DFT results

| crystal | space group | system | measured | functional | remark | computed Eg^dir [eV] |
|---|---|---|---|---|---|---|
| AlN | F-43m | (110) surface, 9.3 Å film | AlN (F-43m): smallest direct gap = 5.93 eV (film, spectroscopic ellipsometry) | DFT (PBE) | - | 2.856 |
| La2O2Te | I4/mmm | (101) surface, 7.9 Å film | - | DFT (PBE) | - | 1.620 |
| PbS | - | film with its surfaces parallel to the (110) planes, about 8 Å thick | - | HSE06 hybrid DFT | - | 2.004 |
| (110)-oriented B1 CaS surface | - | 10.0 Å film | bulk CaS (Fm-3m): smallest direct gap = 5.3 eV | HSE03 | - | 2.766 |
| Zn4S3Se | P3m1 | - | - | r²SCAN+D3(BJ)-ATM | - | 2.208 |
| AsPTe3 | C2/m | - | - | HSE06@PBE | - | 0.846 |
| (11-20)-oriented Mg3ZnO4 surface | P3m1 | 4.9 Å film | - | HSE06@PBE | - | 3.902 |
| MgZn2O3 | Imm2 | - | MgZn2O3 (alloy, P63mc): band gap = 3.99 eV (film, optical transmission) | PBE0@PBE | - | 3.983 |
| Mo2Se3Te | Pmc21 | sheet, 2 layers | Mo2Se3Te (alloy, P63/mmc): optical gap = 1.42 eV (1 layer, photoluminescence peak) | HSE06@PBE | - | 1.419 |
| (11-20)-oriented ZnInAlO4 surface | R3m | 8.2 Å film | - | r²SCAN+D3(BJ) | - | 2.326 |
| (110)-oriented CaV2O6 surface | C2/m | 3.5 Å film | - | DFT (PBE) | - | 2.662 |
| (110)-oriented Si2N2O surface | Cmc21 | 18.8 Å film | - | HSE06@PBE | - | 5.486 |
| TiGeO4 | I41/a | (001) surface, 5.1 Å film | - | HSE06 hybrid DFT | - | 4.488 |
| (110)-oriented NbN surface | I41md | 5.1 Å film | - | BLYP | doubtful: the gap is so narrow that the bands may be crossed or inverted | 0.314 |
| (010)-oriented Ta2O5 surface | Pmmn | 6.6 Å film | bulk Ta2O5 (Amm2): band gap = 4.0 eV (powder, diffuse reflectance) | DFT (PBE) | - | 2.910 |
| (10-11)-oriented BaCd2P2 surface | P-3m1 | 6.9 Å film | bulk BaCd2P2 (P-3m1): band gap = 1.46 eV (powder, photoluminescence) | PBE0@PBE | - | 2.329 |
| (11-20)-oriented RbSbF6 surface | R-3 | 15.5 Å film | - | HSEsol | - | 7.536 |
| HfSSe | P3m1 | sheet, 4 layers | - | HSE06@PBE | - | 2.461 |
| germanane (GeH) | P-3m1 | two-dimensional (2D) nanosheet, 1 layer | - | PBE0@PBE | - | 2.718 |
| Li2NbBiO6 | R-3 | - | - | DFT (PBEsol) | - | 1.742 |
| Bi2InSbTe3Se3 | Cm | two-dimensional (2D) nanosheet, 1 layer | - | HSE06@PBE | - | 1.550 |
| W2SSe3 | P2/m | - | - | DFT (PBE) | - | 1.139 |
| BiSb3Se3Te3 | Cm | two-dimensional (2D) nanosheet, 1 layer | - | DFT-LDA | - | 0.690 |
| Ag2S | P43212 | - | Ag2S (P21/c): band gap = 1.14 eV | r2SCAN meta-GGA | - | 0.202 |
| BiSbTe3 | R3m | - | - | HSE06 hybrid DFT | - | 0.324 |
| (100)-oriented LiSbF2Br2 surface | Pmn21 | 7.8 Å film | - | PBE0@PBE | - | 4.861 |
| (010)-oriented AlGa3N4 surface | Cm | 4.7 Å film | AlGa3N4 (alloy, P63mc): band gap = 3.95 eV (film, 106 nm, 300 K, spectroscopic ellipsometry) | HSEsol | - | 2.679 |
| (110)-oriented YSc2N3 surface | I4/mmm | 4.6 Å film | - | HSE06 hybrid DFT | - | 1.408 |
| SrVN2 | P21/c | - | - | HSE06 hybrid DFT | - | 1.393 |
| (11-20)-oriented MgZnO2 surface | R3m | 6.5 Å film | MgZnO2 (alloy, P63mc): band gap = 4.5 eV (film) | DFT (PBE) | - | 1.952 |
| CdSnS2 | R3m | two-dimensional (2D) nanosheet, 1 layer | - | PBE0@PBE | - | 2.382 |
| BaClBr | P4/nmm | - | - | rev-vdW-DF2 | - | 4.289 |